Computed values

When Ba₂NF in R-3m, #166 is calculated with GW (G0W0 from PBE), the calculated band gap is 1.9 eV.
We ran r²SCAN on CaBa₂B₂SeS₅ in Cm, #8 and found that its volume is 25 Å³/atom.
We ran MACE-MPA-0 (machine-learned potential) on SnCe₃O₈ in Pm-3m, #221 (remark: doubtful: the cell and its end members may not have kept one structure) and found that its alloy formation enthalpy from the Fm-3m parent compounds CeO₂ and SnO₂ is 60.35 meV atom⁻¹.
When In₄NPAs₂ in P3m1, #156 is calculated with PBEsol, the Debye temperature from elastic constants is 243.4 K.
When fcc Al (-3.6% strain along the [111] axis, no transverse cell relaxation) is calculated with r²SCAN, the bulk resistivity at room temperature is 2 μΩ-cm. In experiments on unstrained Al (Fm-3m), the resistivity is 2.6 μΩ cm (293 K).
When PbTlTeBr in R3m, #160 is calculated with PBEsol, the conduction-band effective mass is 0.18 m_0.
We ran HSE06 on GaTa₂Si in R3m, #160 (remark: without LO-TO splitting) and found that its highest-frequency Γ mode without LO–TO splitting is 446 1/cm.
We ran PBEsol on BaLu2As2 in I4/mmm (on the lattice of BaSc2As2) and found that its product of resistivity and electron mean free path along the c direction is 13.19 10⁻¹⁶ Ω m².
We ran r²SCAN on Mo2SSe2Te in Pm (remark: doubtful: it includes the strain energy of another functional's geometry) and found that its ΔEf is -0.7 eV atom⁻¹.
When fluorite-type LuH₂ (+4.5% [001]/[110] shear strain) is calculated with HISS (remark: without LO-TO splitting), the highest-frequency Γ mode without LO–TO splitting is 1268 1/cm. Experiment gives unstrained LuH2 (Fm-3m) a highest zone-centre phonon of 1200 cm⁻¹ (powder, Raman spectroscopy).
We ran r²SCAN on zinc blende ZnSe in F-43m, #216 (+3% strain along the [111] axis, no transverse cell relaxation) and found that its average nearest-neighbour interatomic distance is 2.471 Å, its shortest Zn nearest-neighbour distance is 2.471 Å and its longest Zn bond length in the first coordination shell is 2.499 Å.
We ran PET-MAD-S 1.6 (machine-learned potential) on Sn₅Ge₄Si₃ in P3m1, #156 and found that its elastic stiffness coefficient c44 is 23.54 GPa, its Poisson's ratio (Hill) is 0.283, its calculated Vickers hardness (empirical relation) is 4.280 GPa, its longitudinal wave velocity of the polycrystalline aggregate is 4.347 km/s, its isotropic aggregate VS is 2.393 km/s and its Debye temperature from elastic constants is 264.4 K.
We ran MACE-MPA-0 (machine-learned potential) on NbAlBa₂O₆ in P4/mmm, #123 and found that its min. optical phonon freq. at Γ (imag. as negative) is 61.04 1/cm.
We ran PBEsol on PbK₂I₄ in C2/m, #12 (constrained to the Rb₂PbI₄ lattice) and found that its min. optical phonon freq. at Γ (imag. as negative) is 31.94 1/cm.
We ran r²SCAN+rVV10 on Zn₂MgSrGe₂ in P-3m1, #164 ((0001)-plane biaxial strain: -2.4%, cell clamped out of plane) and found that its density of states within about 0.2 eV of the Fermi energy is 0.110 states/eV per atom, its strain-induced change in total energy is 15.31 meV atom⁻¹ and its average in-plane stress (σxx + σyy)/2 (tensile > 0) is -5.299 GPa.
When Be2CuGaTe4 in I-42m is calculated with PBEsol, the elastic stiffness coefficient c13 is 43.68 GPa, the elastic stiffness coefficient c33 is 88.53 GPa, the elastic stiffness coefficient c44 is 41.82 GPa, the Poisson's ratio (Hill) is 0.266, the longitudinal wave velocity of the polycrystalline aggregate is 4.247 km/s and the isotropic aggregate VS is 2.397 km/s.
When BaCdPH in P63mc (on the lattice of BaCaPH) is calculated with TASK, the calculated direct band gap is 1.497 eV.
When ZnNa₃F₆ in C2/m, #12 is calculated with vdW-DF-C09, the calculated band gap is 0.0 eV.
We ran PBEsol on MoAs₂ in Fd-3m, #227 and found that its volume is 52 Å³/atom. When MoAs2 (C2) is measured, the volume is 16.77 Å³/atom (diffraction).
We ran MACE-MPA-0 (machine-learned potential) on MoFe₃La₂C₄ in C222, #21 and found that its ΔEf is -0.1 eV atom⁻¹.
When PbHg₃Se₄ in P-43m, #215 is calculated with LDA, the volume is 30 Å³/atom.
When Na₃HF₂ in Immm, #71 (+0.8% strain applied along the [001] axis) is calculated with HSE06, the calculated direct band gap is 6.863 eV.
When SrHfO3 in Cmcm (+1% biaxial strain in the (001) plane) is calculated with PBEsol, the static dielectric constant is 44. As measured, unstrained SrHfO3 (Pnma) has a static permittivity of 31 (ceramic, at 1 MHz).
We ran CHGNet 0.3.0 (machine-learned potential) on orthorhombic WO₃ in Pbcn, #60 (+0.5% strain applied along the [100] axis) (remark: without LO-TO splitting) and found that its highest-frequency Γ mode without LO–TO splitting is 1038 1/cm.